First-principles data

1. SmRu2Si2 in I4/mmm: the Hubbard-I limit (on PBEsol, with multiplets scaled to measurement) f ion's valence in the Hubbard-I limit 3, energy to bring an electron from the filled bands into the f shell, in the Hubbard-I limit 1.5 eV
2. Mo3Ce2O12 in C2/c: the Hubbard-I limit (on PBEsol, with multiplets scaled to measurement) f ion's valence in the Hubbard-I limit 3, energy to bring an electron from the filled bands into the f shell, in the Hubbard-I limit 7.1 eV